Calculated properties

We ran OFR2 on a cadmium-on-indium substitution (Cd(In)) (site 1 of 2) in Ag2In (space group P-62m) (doped with 11.1% cadmium) (remark: doubtful: the k-mesh, or the interpolation on it, may be too coarse) and found that its average DOS within approximately ±0.4 eV of the Fermi level is 0.257 states/eV per atom.
We ran LDA on a manganese-on-antimony substitution (Mn(Sb)) in CuSbSe (space group P213) (1 in every 8 substituted) and found that its average DOS within approximately ±0.4 eV of the Fermi level is 0.397 states/eV per atom, its DOS spin polarization near E_F is -7.82 %, its M_tot per cell is 4.657 μB and its largest on-site spin moment is 4.325 μB.
When Hf3Zr2C3N2 (space group Cm) is calculated with HSE06 (remark: doubtful: the k-mesh, or the interpolation on it, may be too coarse), the average DOS within approximately ±0.4 eV of the Fermi level is 0.182 states/eV per atom.
When the (11-20) SrRuGe3 surface (space group P63/mmc) (t_film = 12.3 Å) is calculated with r2SCAN+SOC, the average DOS within approximately ±0.4 eV of the Fermi level is 0.446 states/eV per atom.
We ran PBEsol on a neutral vanadium vacancy (Vac(V)) (site 1 of 4) in V15Rh (space group Pm-3m) (32-atom host supercell) and found that its average DOS within approximately ±0.4 eV of the Fermi level is 1.325 states/eV per atom.
When a lead-on-vanadium substitution (Pb(V)) in VCo3 (space group Pm-3m) (1 in every 8 substituted) is calculated with HISS, the average DOS within approximately ±0.4 eV of the Fermi level is 0.244 states/eV per atom.
We ran LDA on KRbCo4Se4 (space group Cmmm) and found that its average DOS within approximately ±0.4 eV of the Fermi level is 0.941 states/eV per atom, its DOS spin polarization near E_F is 18.47 % and its largest on-site spin moment is 0.681 μB.
When a tantalum-on-tungsten substitution (Ta(W)) in VWCr2 (space group P4/mmm) (1 in every 8 substituted) is calculated with r2SCAN, the average DOS within approximately ±0.4 eV of the Fermi level is 0.632 states/eV per atom.
We ran HSE06 on Ba6NO3F2 (space group C2/m) and found that its average DOS within approximately ±0.4 eV of the Fermi level is 0.180 states/eV per atom.
We ran MGGAC on RuWO5 (space group Pmma) and found that its average DOS within approximately ±0.4 eV of the Fermi level is 0.192 states/eV per atom.
When a neutral iridium vacancy (V(Ir)) in IrRhNiAl3 (space group P3m1) (36-atom host supercell) is calculated with r2SCAN, the average DOS within approximately ±0.4 eV of the Fermi level is 0.429 states/eV per atom.
When a neutral Sc vacancy (8-fold site) in Sc4BiSe2 (space group P21/m) (28-atom cell) is calculated with r2SCAN+SOC, the average DOS within approximately ±0.4 eV of the Fermi level is 0.673 states/eV per atom.
We ran r2SCAN on a neutral scandium interstitial (Sc(i)) in Sc4Sb3Se (space group Cmmm) (32-atom host supercell) and found that its average DOS within approximately ±0.4 eV of the Fermi level is 0.403 states/eV per atom.
When Ag3AuAl2 (space group Amm2) is calculated with r2SCAN, the average DOS within approximately ±0.4 eV of the Fermi level is 0.228 states/eV per atom and the ΔH_mix relative to Au2Al (I4/mmm) and Ag2Al (I4/mmm) is -19.20 meV per atom.
When Hf3CrAl2C2 (space group P3m1) is calculated with PBEsol, the average DOS within approximately ±0.4 eV of the Fermi level is 0.477 states/eV per atom and the largest on-site spin moment is 0.000 μB.
When an indium-on-tin substitution (In(Sn)) (site 2 of 2) in PbSn2HgTe4 (space group P2/m) (doped with 12.5% indium) is calculated with PBEsol, the average DOS within approximately ±0.4 eV of the Fermi level is 0.374 states/eV per atom.
We ran optB88-vdW on Zr4InTe8 (space group R-3m) and found that its average DOS within approximately ±0.4 eV of the Fermi level is 0.436 states/eV per atom.
We ran PBEsol on HfTi5Ga6 (space group Immm) and found that its average DOS within approximately ±0.4 eV of the Fermi level is 0.725 states/eV per atom.
We ran LDA on an aluminum-on-tin substitution (Al(Sn)) in fluorite-type PtSn2 (space group Fm-3m) (1 in every 16 substituted) and found that its average DOS within approximately ±0.4 eV of the Fermi level is 0.336 states/eV per atom.
We ran PBEsol on a nitrogen-on-carbon substitution (N(C)) in Mn2ZnC (space group P63/mmc) (doped with 25% nitrogen) and found that its average DOS within approximately ±0.4 eV of the Fermi level is 0.649 states/eV per atom, its DOS spin polarization near E_F is -2.94 %, its M_tot per cell is 14.93 μB and its largest on-site spin moment is 1.849 μB.
When La5Pt2Sn (space group Fmmm) is calculated with PBEsol, the average DOS within approximately ±0.4 eV of the Fermi level is 1.090 states/eV per atom.
We ran v2-sregTM on W substituting for La in LaCuO3 (space group R-3c) (1 in 8) and found that its average DOS within approximately ±0.4 eV of the Fermi level is 0.282 states/eV per atom.
When a cobalt-on-nickel substitution (Co(Ni)) (next to 4 Fe, 4 Mn and 4 Ni) in MnFe5Ni4 (space group P4/mmm) (doped with 12.5% cobalt) is calculated with r2SCAN, the average DOS within approximately ±0.4 eV of the Fermi level is 0.623 states/eV per atom, the DOS spin polarization near E_F is -56.26 %, the M_tot per cell is 41.08 μB and the largest on-site spin moment is 3.407 μB.
We ran r2SCAN+D3(BJ) on a neutral tellurium vacancy (V(Te)) (site 2 of 2) in Hf5S2Se6Te2 (space group P3m1) (45-atom host supercell) and found that its average DOS within approximately ±0.4 eV of the Fermi level is 0.275 states/eV per atom.
When AgAl7 (space group R-3m) is calculated with r2SCAN, the average DOS within approximately ±0.4 eV of the Fermi level is 0.331 states/eV per atom.
We ran HSE06 on a zirconium-on-strontium substitution (Zr(Sr)) in SrCuAl2 (space group R-3m) (1 in every 8 substituted) and found that its average DOS within approximately ±0.4 eV of the Fermi level is 0.409 states/eV per atom.
When Sc2WBiO8 (space group Cmmm) is calculated with PBEsol, the average DOS within approximately ±0.4 eV of the Fermi level is 0.112 states/eV per atom.
When a neutral arsenic-on-phosphorus antisite (As(P)) (next to 1 As and 4 Mo) in ordered MoP1.5As0.5 (space group Cm) (36-atom host supercell) is calculated with PBEsol, the average DOS within approximately ±0.4 eV of the Fermi level is 0.190 states/eV per atom.
We ran vdW-DF2 on Sn2S3Te (space group P3m1) and found that its average DOS within approximately ±0.4 eV of the Fermi level is 0.252 states/eV per atom.
When a manganese-on-chromium substitution (Mn(Cr)) (site 2 of 4) in Cr2Nb2C3Si (space group P3m1) (doped with 8.33% manganese) is calculated with BEEF-vdW, the average DOS within approximately ±0.4 eV of the Fermi level is 0.584 states/eV per atom, the DOS spin polarization near E_F is 28.08 %, the M_tot per cell is 22.98 μB and the largest on-site spin moment is 2.696 μB.
We ran PBEsol on a molybdenum-on-vanadium substitution (Mo(V)) in VNi2Si3 (space group P-4m2) (1 in every 4 substituted) and found that its average DOS within approximately ±0.4 eV of the Fermi level is 0.657 states/eV per atom.
When MnN (space group Fm-3m) is calculated with PBEsol (remark: not the ground state), the average DOS within approximately ±0.4 eV of the Fermi level is 0.619 states/eV per atom, the DOS spin polarization near E_F is -22.72 % and the largest on-site spin moment is 2.385 μB. Measurements on MnN (theta-MnN, tetragonally distorted NaCl type, I4/mmm) find an ordered moment of 3.3 μB (for Mn, 300 K, neutron powder diffraction).